[PBE0@PBE] wurtzite GaAs (P63mc): theoretical energy band gap = 1.48 eV; vs observed: GaAs (cubic, F-43m): band gap 1.42 eV (direct)
[LDA] Ca2Ge (P6_3/mmc, hexagonal), under 2 GPa: near-Fermi-level density of states (DOS, window half-width ≈ 0.2 eV) = 0.090 states/eV per atom
[GLLB-SC] ordered Mg0.5Zn0.5O (P3m1, trigonal), (10-10)-plane biaxial strain: -1%: CBM effective mass = 0.33 m0
[PBEsol] HfSiO4 (Fmmm): E_form = -2.92 eV per atom; vs observed: HfSiO4 (I41/amd): formation enthalpy -2050 kJ/mol, or -3.542 eV/atom (powder, 298 K, drop solution calorimetry)
[PBE+D3(BJ)] Si3GeSn2 (Cm) (remark: doubtful: it includes the strain energy of another functional's geometry): E_form = 0.15 eV per atom
[r²SCAN+D3(BJ)-ATM] ordered AuBr0.5Cl0.5 (I4_1md, tetragonal): theoretical energy band gap = 2.06 eV
[PBEsol] Cd2GeO6Sn (R3, rhombohedral), lattice parameters set to Cu2SnGeO6 values: mean NN distance = 1.912 Å, Cd-site bond length averaged over the 6 nearest neighbours = 2.299 Å
[PBE] ordered Mg0.2Hg0.8O (R3m, rhombohedral): volume per atom = 17.1 A^3/atom
[HSE06] ordered WSe1.5Te0.5, 2D sheet: theoretical energy band gap = 1.92 eV
[PBEsol] ordered Zr0.5Ti0.5Sn (Pmn2_1, orthorhombic), (010)-plane biaxial strain: -2.25%: volume per atom = 20.7 A^3/atom
[SCAN] C2MgY2 (P-6m2, hexagonal) (remark: doubtful: it includes the strain energy of another functional's geometry): E_form = 0.08 eV per atom
[LDA] C3HfSi2 (P3m1, trigonal): harmonic average of the effective mass of holes over crystal directions = 0.585 m0
[PBEsol] MgScSe2I (P2/m) (remark: doubtful): harmonic average of the effective mass of holes over crystal directions = 0.586 m0
[PBEsol] S2Sb2Te (I4/mmm, tetragonal), under 8 GPa: volume per atom = 22.1 A^3/atom
[r2SCAN] Sr2NiTeO6 (I4/m), -0.5% uniaxial strain along [001] (remark: not the ground state): volume per atom = 12.3 A^3/atom; vs observed: unstrained Sr2NiTeO6 (C2/m): volume 12.33 Å³/atom (diffraction)
[MACE-MPA-0 (machine-learned potential)] ordered AlP0.5Sb0.5 (R3m, rhombohedral), (0001)-plane biaxial strain: -0.5%: volume per atom = 24.6 A^3/atom